According to GW (G₀W₀@PBE), HfZrO4 in Pc (+2.4% uniaxial strain along [010], other dimensions held) has a theoretical smallest valence-to-conduction band gap at the same k-point of 5.815 eV.
According to DFT-PBE, Na6LiAgS4 in C2/m (-2% biaxial strain in the (010) plane) has a theoretical smallest valence-to-conduction band gap at the same k-point of 2.832 eV.
According to PBE+D3(BJ), ordered W₀.₅Mo₀.₅S₁.₅Te₀.₅ in P3m1 has a theoretical smallest valence-to-conduction band gap at the same k-point of 1.233 eV.
According to HSE06@PBE, CaZrO₃ in R3̄ has a theoretical smallest valence-to-conduction band gap at the same k-point of 6.808 eV.
According to WC, NaBiTi2O6 in R3 (+0.8% uniaxial strain along [0001]) has a theoretical smallest valence-to-conduction band gap at the same k-point of 2.832 eV. When unstrained Bi0.5Na0.5TiO3 (rhombohedral perovskite, R3c) is measured, the band gap is 3.07 eV (powder, UV-vis absorption).
According to GW (G₀W₀@PBE), brucite MgH2O2 in P-3m1 has a theoretical smallest valence-to-conduction band gap at the same k-point of 7.435 eV.
According to HSE06@PBE, In₆Se₅S in Cm has a theoretical smallest valence-to-conduction band gap at the same k-point of 0.934 eV.
At the HSEsol level, ordered GaP₀.₅As₀.₅ in P3m1 shows a theoretical smallest valence-to-conduction band gap at the same k-point of 1.851 eV. In the lab, GaP0.5As0.5 (alloy, F-43m) shows a smallest direct gap of 2.04 eV (polycrystal, 1e+17 carriers per cm³, 300 K, electroreflectance).
According to GW (G₀W₀@PBE), MgSnO₂ in P4mm has a theoretical smallest valence-to-conduction band gap at the same k-point of 2.829 eV.
At the DFT-PBEsol level, YInAlN3 in I4mm (at 2.5 GPa) shows a theoretical smallest valence-to-conduction band gap at the same k-point of 0.970 eV.
At the GW (G₀W₀@PBE) level, HfSi₄C₅ in P3m1 shows a theoretical smallest valence-to-conduction band gap at the same k-point of 1.775 eV.
According to MS2, Ga₃Al₃As₂Sb₄ in Cm ((100) in-plane biaxial strain of -2.4%, no out-of-plane cell relaxation) has a theoretical smallest valence-to-conduction band gap at the same k-point of 0.594 eV.
According to DFT (LDA), alpha-Ga₂O₃ (under uniaxial strain of -0.75% in the [11̄00] direction) has a theoretical smallest valence-to-conduction band gap at the same k-point of 3.058 eV. When unstrained Ga2O3 (corundum, R-3c) is measured, the smallest direct gap is 5.32 eV.
According to B3PW91, SnSSe in P2₁/m (+0.8% (100) biaxial strain) has a theoretical smallest valence-to-conduction band gap at the same k-point of 2.038 eV.
According to GLLB-SC, 6H-ZnS has a theoretical smallest valence-to-conduction band gap at the same k-point of 3.511 eV. In experiments on it, the band gap is 3.84 eV (6H).
At the WC level, Ga6Al2P7As in P3m1 (+2.25% biaxial strain in the (0001) plane) shows a theoretical smallest valence-to-conduction band gap at the same k-point of 0.938 eV.
According to GW (G₀W₀@PBEsol), cubic RbCdF₃ has a theoretical smallest valence-to-conduction band gap at the same k-point of 7.819 eV.
At the DFT-PBEsol level, InAl₂As₂P in P3m1 shows a theoretical smallest valence-to-conduction band gap at the same k-point of 1.376 eV.
At the HSE06@PBE level, AgAuF₄ in I4/mcm shows a theoretical smallest valence-to-conduction band gap at the same k-point of 3.261 eV.
At the PBE0 level, ordered LaTa₀.₅Nb₀.₅O₄ in P2 shows a theoretical smallest valence-to-conduction band gap at the same k-point of 6.040 eV.
At the DFT-PBEsol level, ordered CdS₀.₅Se₀.₅ in P3m1 (uniaxial [0001] strain of +1.5%, laterally clamped) shows a theoretical smallest valence-to-conduction band gap at the same k-point of 0.602 eV.
According to mBJ, In2AlAs2Sb in Imm2 (+1.2% biaxial strain in the (010) plane) has a theoretical smallest valence-to-conduction band gap at the same k-point of 0.743 eV.
According to rSCAN, SrSc2PbO6 in R32 has a theoretical smallest valence-to-conduction band gap at the same k-point of 0.686 eV.
At the r2SCAN+D3(BJ) level, CuAu-ordered Al₀.₅Ga₀.₅N (-1% (001) biaxial strain) shows a theoretical smallest valence-to-conduction band gap at the same k-point of 3.482 eV.